First-principles data

As measured, MnCO3 (R-3c) has an ordered moment of 5 μB (calcite, for Mn). With AM05, we obtain for rhodochrosite (MnCO3) (space group R-3c) a spin moment of Mn of 4.14 μB.
Experimentally, Ni1 O1 (Fm-3m) has an ordered moment of 2.2 μB (for Ni, 300 K, magnetic X-ray scattering). With vdW-DF2, we obtain for Ni1 O1 (space group No. 225) a spin moment of Ni of 1.41 μB.
Calculations on Ag6 Mo10 O33 (space group No. 2) with DFT (PBEsol) (remark: it relaxed far from the starting structure) yield an electronic permittivity of 5.61.
Measurements on Li2O (Fm-3m) find a formation enthalpy of -596 kJ/mol (298 K). With rev-vdW-DF2, we obtain for antifluorite Li$_2$O a formation energy of -1.97 eV per atom.
Experimentally, NiAl (Pm-3m) has a shear modulus of 71.5 GPa (polycrystal, 295 K), a Young's modulus of 206 GPa (B2), a Poisson's ratio of 0.313 (polycrystal, 295 K), a C11 of 199 GPa and a C12 of 143 GPa (B2, single crystal, 298 K). With revPBE, we obtain for B2 NiAl (space group No. 221) an isotropic shear modulus of 70.0 GPa, an isotropic Young's modulus of 182 GPa, an isotropic Poisson's ratio of 0.302, an elastic constant C11 of 199 GPa, an elastic constant C12 of 131 GPa and an elastic constant C13 of 131 GPa.
Experimentally, LiGdF4 (I41/a) has a bulk modulus of 76 GPa (Birch-Murnaghan fit). Calculations on LiGdF4 (space group I41/a) with HSE06 hybrid DFT yield a bulk modulus of 81 GPa.
Experiment gives Cr5Si3 (I4/mcm) a volume of 12.18 Å³/atom (diffraction). With optB88-vdW, we obtain for Cr5Si3 (space group I4/mcm) a volume of 11.8 Å³ per atom.
In the lab, Cd2 Eu1 P2 (P-3m1) shows a = 4.324, c = 7.179 Å (powder X-ray diffraction). With HSEsol, we obtain for Cd2 Eu1 P2 (space group No. 164) a lattice constant a of 4.296 Å and a lattice constant c of 7.092 Å.
When CdTeO3 (Pnma) is measured, a = 7.458, b = 14.522, c = 11.046 Å (293 K, diffraction, on the paper's own axes). With DFT (PBE), we obtain for beta-CdTeO$_3$ a lattice constant a of 7.648 Å, a lattice constant b of 14.673 Å and a lattice constant c of 11.259 Å.
Calculations on K1 Nb3 O8 (space group No. 63) with HSE06 hybrid DFT (remark: without LO-TO splitting) yield a highest zone-center phonon of 1022 cm⁻¹.
With DFT (PBEsol), we obtain for HoPO4 (space group I41/amd) an elastic constant C33 of 380 GPa, an elastic constant C44 of 76.8 GPa and an elastic constant C66 of 19.4 GPa.
Measurements on OsSb2 (Pnnm) find an optical gap of 0.21 eV (at 298 K, by diffuse reflectance). Calculations on marcasite-type OsSb$_2$ (based on the r2SCAN crystal structure) with DD-r²SCANH with spin-orbit coupling yield a calculated band gap of 0.81 eV.
Measurements on Ba1 Nd2 O5 Zn1 (I4/mcm) find a static permittivity of 22.6 (ceramic, microwave frequency). With HSE06 hybrid DFT, we obtain for Ba1 Nd2 O5 Zn1 (space group No. 140) a static dielectric constant of 26.3.
With PBE+D3, we obtain for 3R-CuCrO$_2$ (remark: in its own antiferromagnetic order) a magnetic moment of 0.00 μB per atom.
With G₀W₀@r²SCAN, plus r²SCAN's shift by spin-orbit coupling, we obtain for K1 Sb1 Se2 (space group No. 2) (structure from r2SCAN with the rVV10 vdW correction) a calculated band gap of 2.41 eV.
Measurements on Sc5 Sn3 (P63/mcm) find a = 8.35, c = 6.055 Å (diffraction). With DFT (PBE), we obtain for Sc5 Sn3 (space group No. 193) a lattice constant a of 8.454 Å and a lattice constant c of 6.096 Å.
Calculations on hexagonal Pd2Ge (space group P-62m) with BLYP yield a magnetic moment of 0.00 μB per atom.
In experiments on PbS (Fm-3m), the zone-centre TO phonon is 65 cm⁻¹ (cubic). With vdW-DF-cx, we obtain for B1 PbS a TO phonon at Γ of 79.4 cm⁻¹.
Calculations on hexagonal Ti$_5$Si$_3$ with r2SCAN meta-GGA yield a spin moment of Ti of 0.00 μB.
Calculations on Al14 Ca12 O33 (space group No. 82) with BLYP yield a highest phonon at Γ with LO-TO splitting of 883 cm⁻¹.
Measurements on TiMn2 (P63/mmc) find a volume of 13.38 Å³/atom (diffraction). With B3LYP, we obtain for TiMn2 (space group P63/mmc) a volume of 16.0 Å³ per atom.
In experiments on GeO2 (P42/mnm), the C33 is 599.4 GPa (single crystal, ultrasonics), the C44 is 161.5 GPa (rutile structure, 298 K) and the C66 is 258.4 GPa (single crystal, ultrasonics). Calculations on rutile GeO$_2$ with vdW-DF3-opt2 yield an elastic constant C33 of 518 GPa, an elastic constant C44 of 139 GPa and an elastic constant C66 of 241 GPa.
With r²SCAN0, we obtain for SrSn2Se4 (space group Fdd2) (remark: it relaxed far from the starting structure) a calculated band gap of 2.92 eV.
Calculations on covellite CuS (space group P63/mmc) with BLYP yield a magnetic moment of 0.00 μB per atom.